TiMnRu2 (P4/mmm)
functional: optB86b-vdW
magnetization M: 0.80 μB/atom

ZrCdZn2 (F-43m)
functional: DFT-PBEsol
bulk modulus B_0: 101 GPa

Ta3V2CN4 (P3m1)
functional: DFT-r2SCAN
cell volume per atom: 10.1 Å^3/atom

LiMgBN2 (I-4m2)
functional: BLYP
cell volume per atom: 13.0 Å^3/atom

ScZrIn (I4mm)
functional: DFT-PBEsol
single-crystal elastic constant C13: 78.04 GPa
single-crystal elastic constant C33: 99.36 GPa
single-crystal elastic constant C44: 85.03 GPa
ν_H: 0.296
speed of sound (longitudinal, polycrystalline): 4.709 km s⁻¹
shear sound speed (polycrystalline): 2.535 km s⁻¹

sodium tellurate (I4/mmm)
functional: PET-OMat-S (machine-learned potential)
cell volume per atom: 13.5 Å^3/atom
lab value: Na2TeO4 (Pbcn): volume 13.22 Å³/atom (diffraction)

FrTl2NbSeS3 (Cm)
functional: DFT-r2SCAN
calculated band gap E_g: 2.30 eV

Sr2ScBiO6 (R-3), lattice fixed to that of Ba2ScBiO6
functional: MACE-MPA-0+D3(BJ) (machine-learned potential)
remark: without LO-TO splitting
highest Γ-point phonon frequency: 633 cm^-1

Na2AgScCl6 (R-3)
functional: MACE-MPA-0 (machine-learned potential)
Hill-averaged shear modulus G_H: 8.78 GPa
E_VRH: 23.77 GPa
single-crystal elastic constant C11: 37.70 GPa
single-crystal elastic constant C12: 22.16 GPa
single-crystal elastic constant C13: 20.98 GPa
single-crystal elastic constant C33: 40.64 GPa

beryllium selenide (P6_3/mmc)
functional: DFT-PBEsol
remark: without LO-TO splitting
highest Γ-point phonon frequency: 514 cm^-1
lab value: BeSe (F-43m): highest zone-centre phonon 501 cm⁻¹ (film, Raman scattering)

Hf3TeSe (Cmcm)
functional: r2SCAN+D3(BJ)
cell volume per atom: 23.4 Å^3/atom

Ca2TiO4 (Pbam)
functional: DFT-r2SCAN
harmonic mean of the directional hole effective masses: 1.292 mₑ

Si7Ge9 (P3m1), +1.6% uniaxial strain parallel to [0001]
functional: DFT-PBEsol
lowest ω_opt(Γ) (< 0 if imaginary): 36.86 cm^-1

half-Heusler TiPtGe (F-43m)
functional: MS0
calculated band gap E_g: 1.23 eV

KTlS3 (Cmc2_1), +2.25% shear, axes [001] and [010]
functional: DFT-r2SCAN
⟨d_NN⟩: 2.515 Å
smallest first-neighbour distance of potassium: 3.138 Å
d_max from K to its first coordination shell: 3.646 Å

Sr4SSe3 (R-3m)
functional: DFT-PBEsol
cell volume per atom: 28.9 Å^3/atom

InGa3P2Bi2 (Pm)
functional: DFT-r2SCAN
remark: without LO-TO splitting
highest Γ-point phonon frequency: 321 cm^-1

Ba2Ag (I4/mmm)
functional: MACE-MPA-0 (machine-learned potential)
cell volume per atom: 45.1 Å^3/atom

ZnAu2Al (P4/mmm)
functional: MACE-MPA-0 (machine-learned potential)
single-crystal elastic constant C11: 153.5 GPa
single-crystal elastic constant C12: 82.92 GPa
single-crystal elastic constant C13: 118.2 GPa
single-crystal elastic constant C33: 127.7 GPa
single-crystal elastic constant C44: 31.08 GPa

A15 Nb3Rh, +2% (111) biaxial strain
functional: DFT-PBEsol
lowest ω_opt(Γ) (< 0 if imaginary): 101.2 cm^-1

Na3TaSe2Po2 (Fmm2)
functional: PET-MAD-S 1.6 (machine-learned potential)
Hill-averaged shear modulus G_H: 8.42 GPa
E_VRH: 22.06 GPa
ν_H: 0.310
speed of sound (longitudinal, polycrystalline): 2.325 km s⁻¹
shear sound speed (polycrystalline): 1.221 km s⁻¹
Debye temperature (elastic): 130.3 K

ScGe2NbO8 (I-4m2)
functional: PET-OMat-S (machine-learned potential)
lowest ω_opt(Γ) (< 0 if imaginary): 110.6 cm^-1
average lattice thermal conductivity at room temperature: 8.027 W/(m·K)
κ_L (⊥ c, 300 K): 7.360 W/(m·K)
phonon thermal conductivity along the c-axis at room temperature: 9.361 W/(m·K)
mean κ_lat of the monoisotopic crystal at room temperature: 8.083 W/(m·K)

B20 nickel monosilicide (P2_13)
functional: DFT-r2SCAN
lowest ω_opt(Γ) (< 0 if imaginary): 120.4 cm^-1

LaNiBi (F-43m)
functional: DFT (LDA)
remark: without LO-TO splitting
highest Γ-point phonon frequency: 149 cm^-1

Au2Cu3 (I4/mmm)
functional: DFT-r2SCAN
cell volume per atom: 13.9 Å^3/atom

Mg2BiS (R-3m)
functional: DFT-r2SCAN
cell volume per atom: 22.2 Å^3/atom

FeNi2Te4 (C2/m)
functional: PBEsol+DMFT
largest screened d-shell local moment in the paramagnetic phase: 0.704 Bohr magnetons
largest unscreened (instantaneous) d-shell local moment: 1.815 Bohr magnetons
quasiparticle mass enhancement factor m*/m_b: 1.516

YScAg2S4 (Cmm2)
functional: PET-MAD-S 1.6 (machine-learned potential)
formation energy per atom: -1.51 eV atom⁻¹

SrBa3S4 (R-3m), lattice fixed to that of SrPb3S4
functional: DFT-PBEsol
remark: without LO-TO splitting
highest Γ-point phonon frequency: 291 cm^-1

TiNbZn2 (P4/mmm), -2% uniaxial strain parallel to [100]
functional: DFT-HSE06
cell volume per atom: 15.5 Å^3/atom

InGa2NAs2 (Cm)
functional: PET-OMAD-S (machine-learned potential)
Hill-averaged shear modulus G_H: 39.44 GPa
E_VRH: 101.5 GPa
ν_H: 0.287
hardness (Vickers, empirical estimate): 5.956 GPa
speed of sound (longitudinal, polycrystalline): 4.745 km s⁻¹
shear sound speed (polycrystalline): 2.592 km s⁻¹

Hf3ZrSe5Te3 (P3m1)
functional: DFT (LDA)
calculated band gap E_g: 0.00 eV